{"compound": "In₃Bi₂", "space_group": "#164", "method": "DFT (PBEsol)", "volume [Å³ per atom]": 31.4}
{"compound": "GeTe₂", "space_group": "#43", "system": "biaxial ε_∥ = +3%, (001) plane", "method": "PET-OMat-S+D3(BJ) (machine-learned potential)", "volume [Å³ per atom]": 36.3}
{"compound": "MgPb₂SnS₄", "space_group": "#10", "system": "+2.4% strain applied along the [100] axis", "method": "PET-OMat-S (machine-learned potential)", "volume [Å³ per atom]": 24.5}
{"compound": "Co₃Pt", "space_group": "#221", "method": "MACE-MPA-0 (machine-learned potential)", "volume [Å³ per atom]": 12.3}
{"compound": "Ba₆S₅Te", "space_group": "#12", "method": "AM05", "volume [Å³ per atom]": 33.9}
{"compound": "HgZn4SeTe4", "space_group": "Cm", "method": "HSE06 hybrid DFT", "volume [Å³ per atom]": 28.9}
{"compound": "AlB₂As₃", "space_group": "#156", "method": "PET-MAD-S 1.6 (machine-learned potential)", "volume [Å³ per atom]": 16.6}
{"compound": "V₆CN₂", "space_group": "#149", "method": "r2SCAN meta-GGA", "volume [Å³ per atom]": 10.5}
{"compound": "MgCdSTe", "space_group": "Pmm2", "system": "-1.5% biaxial strain in the (001) plane", "method": "DFT (PBEsol)", "volume [Å³ per atom]": 28.1}
{"compound": "PdAl₂", "space_group": "#189", "method": "PET-OMAD-S (machine-learned potential)", "volume [Å³ per atom]": 14.9}
{"compound": "Al₄SnSiSe₂", "space_group": "#82", "method": "PET-OMat-S (machine-learned potential)", "volume [Å³ per atom]": 25.8}
{"compound": "Ru₂AlGa", "space_group": "#123", "method": "r2SCAN meta-GGA", "volume [Å³ per atom]": 13.4}
{"compound": "SbInTe₂", "space_group": "#166", "method": "r2SCAN meta-GGA", "volume [Å³ per atom]": 32.1}
{"compound": "Pb3Zn3SeTe5", "space_group": "P3m1", "system": "at 1.5 GPa", "method": "r2SCAN meta-GGA", "volume [Å³ per atom]": 33.6}
{"compound": "Ca₄SrO₅", "space_group": "#87", "method": "DFT (PBEsol)", "volume [Å³ per atom]": 14.2}
{"compound": "GeSi₃O₈", "space_group": "#65", "method": "rVV10", "volume [Å³ per atom]": 8.6}
{"compound": "HfTa₃C₄", "space_group": "#221", "method": "PET-OMat-S (machine-learned potential)", "volume [Å³ per atom]": 11.5}
{"compound": "Cs₂PdH₄", "space_group": "#139", "method": "DFT (PBEsol)", "volume [Å³ per atom]": 23.6}
{"compound": "Hf₂Pt₂ZnHg", "space_group": "#12", "system": "biaxial ε_∥ = -0.8%, (001) plane", "method": "SevenNet-l3i5 (machine-learned potential)", "volume [Å³ per atom]": 18.1}
{"compound": "GeSbS3", "space_group": "R-3", "method": "r2SCAN+D3(BJ)", "volume [Å³ per atom]": 23.7}
{"compound": "Föppl-structure LiO", "system": "biaxial ε_∥ = +1%, (112̄0) plane", "method": "PET-OMat-S+D3(BJ) (machine-learned potential)", "volume [Å³ per atom]": 8.0, "measured": "unstrained LiO (P63/mmc): volume 8.37 Å³/atom (diffraction)"}
{"compound": "TaNb2N3", "space_group": "Amm2", "method": "r2SCAN meta-GGA", "volume [Å³ per atom]": 10.8}
{"compound": "beta-NaFeO2-type ZnGeN₂", "system": "+2% strain applied along the [100] axis", "method": "PET-MAD-S 1.6 (machine-learned potential)", "volume [Å³ per atom]": 11.5, "measured": "unstrained ZnGeN2 (Pna21): volume 11.40 Å³/atom (diffraction)"}
{"compound": "HfV₂Rh₉", "space_group": "#164", "system": "biaxial ε_∥ = -0.8%, (0001) plane", "method": "r2SCAN meta-GGA", "volume [Å³ per atom]": 13.8}
{"compound": "Hf₂SSe₃", "space_group": "#164", "method": "r2SCAN+rVV10", "volume [Å³ per atom]": 24.6}
{"compound": "SrZn₂Cl₄F₂", "space_group": "#12", "method": "DFT (PBEsol)", "volume [Å³ per atom]": 21.2}
{"compound": "TiGe₂O₆", "space_group": "#162", "method": "SevenNet-0 (machine-learned potential)", "volume [Å³ per atom]": 9.9}
{"compound": "Rb₂LaYTe₄", "space_group": "#10", "method": "r2SCAN+D3(BJ)-ATM", "volume [Å³ per atom]": 38.8}
{"compound": "Mo2GaC", "space_group": "R3m", "method": "vdW-DF2", "volume [Å³ per atom]": 14.3}
{"compound": "Nb₂RuMo", "space_group": "#47", "method": "r2SCAN meta-GGA", "volume [Å³ per atom]": 16.2}
{"compound": "KLiPdCl₆", "space_group": "#149", "system": "biaxial ε_∥ = -0.8%, (112̄0) plane", "method": "PET-OMat-S (machine-learned potential)", "volume [Å³ per atom]": 27.6}
{"compound": "MgIn₂SnAs₄", "space_group": "#121", "method": "MACE-MPA-0+D3(BJ) (machine-learned potential)", "volume [Å³ per atom]": 28.1}